{"formula": "SnBa3TeS7", "sg": "#173", "xc": "r2SCANh", "calculated electronic band gap [eV]": 3.4}
{"formula": "Ag2BaAs2", "sg": "#139", "xc": "HSE06 hybrid DFT", "calculated electronic band gap [eV]": 0.0}
{"formula": "TcCdCs2Cl6", "sg": "#225", "xc": "HSE06 hybrid DFT", "calculated electronic band gap [eV]": 1.9}
{"formula": "PtRh2Te4", "sg": "R-3m", "xc": "r2SCAN+rVV10", "calculated electronic band gap [eV]": 0.0}
{"formula": "BiCs", "sg": "#91", "xc": "DFT (PBE)", "calculated electronic band gap [eV]": 0.4}
{"formula": "RbTlCl2F2", "sg": "Cmcm", "xc": "HSEsol", "calculated electronic band gap [eV]": 3.6}
{"formula": "InNaK2F6", "sg": "#225", "xc": "HSE06 hybrid DFT", "calculated electronic band gap [eV]": 7.7}
{"formula": "RbLu2ScO5", "sg": "P3m1", "xc": "G0W0 with spin-orbit coupling", "calculated electronic band gap [eV]": 5.3}
{"formula": "cubic Ag2O", "sg": "Pn-3m", "lab value": "band gap 1.2 eV", "xc": "HSE06 hybrid DFT", "calculated electronic band gap [eV]": 1.1}
{"formula": "WV2O8", "sg": "#5", "case": "start: r²SCAN", "xc": "GW (G0W0@r2SCAN)", "calculated electronic band gap [eV]": 1.9}
{"formula": "SnNi5Si3P", "sg": "#36", "xc": "r2SCAN meta-GGA", "calculated electronic band gap [eV]": 0.0}
{"formula": "Al3LiCs2F12", "sg": "#166", "xc": "r2SCAN0", "calculated electronic band gap [eV]": 11.1}
{"formula": "HgCuTlTeSe", "sg": "#62", "xc": "HSE06 hybrid DFT", "calculated electronic band gap [eV]": 0.6}
{"formula": "KRb2CsS4", "sg": "#25", "xc": "evGW0", "calculated electronic band gap [eV]": 4.5}
{"formula": "Ta3LuB5", "sg": "#63", "xc": "DFT (PBE)", "calculated electronic band gap [eV]": 0.0}
{"formula": "magnesite (magnesium carbonate)", "xc": "HSE06 hybrid DFT", "calculated electronic band gap [eV]": 7.2}
{"formula": "zinc chromate(VI) (ZnCrO4)", "sg": "#82", "xc": "r2SCAN+U", "calculated electronic band gap [eV]": 2.7}
{"formula": "InBiS3", "sg": "#62", "lab value": "InBiS3 (Pnma): band gap 1.3 eV (film, 500 nm, optical absorption)", "xc": "HSE06+D3", "calculated electronic band gap [eV]": 2.1}
{"formula": "CuBiSeBr2", "sg": "#62", "xc": "HSE06+D3", "calculated electronic band gap [eV]": 1.3}
{"formula": "PdCsCl3", "sg": "#221", "xc": "HSE06 hybrid DFT", "calculated electronic band gap [eV]": 1.4}
{"formula": "InCuTeS", "sg": "#24", "xc": "HSE06 hybrid DFT", "calculated electronic band gap [eV]": 0.8}
{"formula": "indium oxide chloride (InOCl)", "sg": "#59", "xc": "HSEsol", "calculated electronic band gap [eV]": 4.1}
{"formula": "IrSbTe", "sg": "#198", "case": "start: r²SCAN", "xc": "GW (G0W0@r2SCAN)", "calculated electronic band gap [eV]": 1.1}
{"formula": "sodium metagermanate (Na2GeO3)", "sg": "#12", "xc": "HSE06 hybrid DFT", "calculated electronic band gap [eV]": 5.1}